{"formula": "Ag2ZnSiTeSe3", "sg": "Cm, monoclinic", "xc": "r2SCAN", "r2SCAN high-frequency relative permittivity": 7.79}
{"formula": "xanthoconite (Ag3AsS3)", "measured": "volume = 21.45 Å³/atom (diffraction)", "xc": "HSE06", "V/N [Å3/atom]": 22.5}
{"formula": "Na4GaAl2Si3O12Cl", "sg": "Cc", "xc": "r2SCAN", "modulus of elasticity in shear [GPa]": 29, "modulus of elasticity in tension [GPa]": 74}
{"formula": "Rh8Ir", "sg": "I4/mmm, tetragonal", "xc": "r2SCAN", "net magnetization [Bohr magnetons per atom]": 0.00}
{"formula": "HfTiSb", "sg": "I4/mmm, tetragonal", "case": "spin-orbit: if heavy", "xc": "Ziman's formula (on r2SCAN's electron-phonon coupling, with PBEsol's spin-orbit correction)", "r2SCAN phonon-limited temperature coefficient of resistivity α at 300 K with any correction for spin-orbit coupling [% per K]": 0.366}
{"formula": "LiRuIn2", "sg": "Fm-3m, cubic", "xc": "r2SCAN+rVV10, harmonic", "lowest Γ-point optical phonon frequency (r2SCAN, negative if imaginary) [cm⁻¹]": 148, "r2SCAN maximum zone-center phonon frequency without the nonanalytic correction [cm⁻¹]": 348, "minimum r2SCAN phonon frequency at cell-doubling zone-boundary points (negative if imaginary) [cm⁻¹]": 62, "frequency of the most unstable phonon mode from r2SCAN (negative, or 0 if all modes are stable) [cm⁻¹]": 0, "maximum phonon wavenumber at the r2SCAN level [cm⁻¹]": 363, "r2SCAN phonon frequency averaged over all modes [cm⁻¹]": 179}
{"formula": "Zn5Se4S", "sg": "I-4, tetragonal", "xc": "r2SCAN", "modulus of elasticity in shear [GPa]": 31, "modulus of elasticity in tension [GPa]": 81}
{"formula": "Cu2InS3", "sg": "Cc", "xc": "HSE06", "calculated bandgap energy [eV]": 0.00}